Computed values

formula, symmetry, system, measured, theory, remark, result
PdCd3, Pm-3m, -, -, vdW-DF2, -, density of states within about 0.2 eV of the Fermi level 0.331 states/eV per atom; mean Fermi velocity 11.85 10⁵ m/s
ZnMg₄O₅, Immm, same cell size and shape as Mg₄CdO₅, -, PBE+D3, -, mean electron mass 0.30 electron masses
VLi₄O₄, I-4, -, -, PET-OMat-S (machine-learned potential), -, volume 12.8 Å³ per atom
CaSbO₃, Pm-3m, -, -, PBEsol, -, density of states within about 0.2 eV of the Fermi level 0.139 states/eV per atom
AlGa₃Sb₄, P3m1, [1-100]–[11-20] shear strain: +0.75%, -, PBE+D3(BJ), doubtful: the gap is so narrow that the bands may be crossed or inverted, computed band gap 0.09 eV
CsRbF2, P4/mmm, -, -, PBEsol, -, volume 24.5 Å³ per atom
CrSiTe₃, -, ultrathin sheet, -, PBEsol, -, net moment 0.60 μB per atom
GaIn₃TeSe₃, P3m1, under biaxial strain of -2.4% in the (0001) plane, -, HSE06, -, computed smallest direct gap 0.813 eV
Sn₂Ir, Fm-3m, external pressure of 1 GPa, Sn2Ir (Fm-3m) at ambient pressure: volume 21.22 Å³/atom (diffraction), optB88-vdW, -, volume 22.1 Å³ per atom
VHfCSi, R3m, -, -, PBEsol, -, density of states within about 0.2 eV of the Fermi level 0.697 states/eV per atom; mean Fermi velocity 2.855 10⁵ m/s; spin polarisation near the Fermi level 0.23 %; largest spin moment on one atom 0.327 μB
Ge₅Si, P3m1, under biaxial strain of +2.25% in the (11-20) plane, -, GFN1-xTB (tight binding), -, lowest optical phonon at the zone centre (negative if imaginary) 50.63 cm⁻¹
GeSSe, P3m1, -, -, rSCAN, doubtful: it includes the strain energy of another functional's geometry, energy of formation -0.18 eV per atom